Compound	Symmetry	Functional	Remark	Result	experiment
MnAsO4·H2O	C2/c	r²SCAN+U and HSE06	-	ε$_{inf}$ 3.31; ionic contribution to the dielectric constant 4.10; refractive index n 1.82; optical birefringence 0.188; sub-bandgap reflectance 0.085; electronic part of the polarisability (α$_{el}$) 9.99 Å³ per formula unit	-
PN$_{2}$H	P2/c	DFT-r2SCAN	-	ε$_{inf}$ 3.65; ionic contribution to the dielectric constant 5.12; refractive index n 1.91; optical birefringence 0.061; sub-bandgap reflectance 0.098; electronic part of the polarisability (α$_{el}$) 4.17 Å³ per formula unit	-
KAg$_{2}$FeV$_{2}$O$_{8}$	P$\bar{3}$	r²SCAN+U and HSE06	-	ε$_{inf}$ 4.40; ionic contribution to the dielectric constant 8.26; refractive index n 2.10; optical birefringence 0.027; sub-bandgap reflectance 0.125; electronic part of the polarisability (α$_{el}$) 24.0 Å³ per formula unit	-
BaSrTe$_{2}$	R$\bar{3}$m	DFT-HSE06	-	ε$_{inf}$ 5.30; refractive index n 2.30; optical birefringence 0.004; sub-bandgap reflectance 0.155; electronic part of the polarisability (α$_{el}$) 22.5 Å³ per formula unit	-
Sc$_{2}$Te$_{5}$O$_{13}$	P$\bar{1}$	DFT-HSE06	-	ε$_{inf}$ 4.37; refractive index n 2.09; optical birefringence 0.094; sub-bandgap reflectance 0.124; electronic part of the polarisability (α$_{el}$) 35.3 Å³ per formula unit	-
BaSrMnWO6	F-43m	r²SCAN+U and HSE06	has imaginary modes	ε$_{inf}$ 4.31; refractive index n 2.08; optical birefringence 0.000; sub-bandgap reflectance 0.122; electronic part of the polarisability (α$_{el}$) 16.9 Å³ per formula unit; frequency of the highest polar LO mode 743 cm⁻¹	-
C$_{16}$H$_{10}$CdCl$_{2}$N$_{10}$S$_{2}$	P$\bar{1}$	r²SCAN and r²SCAN+rVV10	-	ε$_{inf}$ 2.97; ionic contribution to the dielectric constant 1.15; refractive index n 1.72; optical birefringence 0.338; sub-bandgap reflectance 0.071; electronic part of the polarisability (α$_{el}$) 48.2 Å³ per formula unit	-
BiTeI	P3m1	DFT-HSE06	-	ε$_{inf}$ 10.2; refractive index n 3.20; optical birefringence 0.776; sub-bandgap reflectance 0.274; electronic part of the polarisability (α$_{el}$) 20.8 Å³ per formula unit	electronic permittivity 19 (in the basal plane)
LaZnFeSnO$_{6}$	Pc	DFT-HSE06	-	ε$_{inf}$ 4.48; refractive index n 2.12; optical birefringence 0.046; sub-bandgap reflectance 0.129; electronic part of the polarisability (α$_{el}$) 15.8 Å³ per formula unit	-
NiGeTaO$_{6}$	P4$_{2}$nm	r²SCAN+U and HSE06	-	ε$_{inf}$ 5.75; ionic contribution to the dielectric constant 12.4; refractive index n 2.40; optical birefringence 0.230; sub-bandgap reflectance 0.169; electronic part of the polarisability (α$_{el}$) 13.5 Å³ per formula unit	-
Ca$_{3}$AsCl$_{3}$	Pm$\bar{3}$m	r²SCAN and r²SCAN+rVV10	-	ε$_{inf}$ 4.12; ionic contribution to the dielectric constant 5.20; refractive index n 2.03; optical birefringence 0.000; sub-bandgap reflectance 0.116; electronic part of the polarisability (α$_{el}$) 22.7 Å³ per formula unit	-
MgHgSn2P4	I-4	DFT-HSE06	-	ε$_{inf}$ 9.69; refractive index n 3.11; optical birefringence 0.006; sub-bandgap reflectance 0.264; electronic part of the polarisability (α$_{el}$) 35.4 Å³ per formula unit	-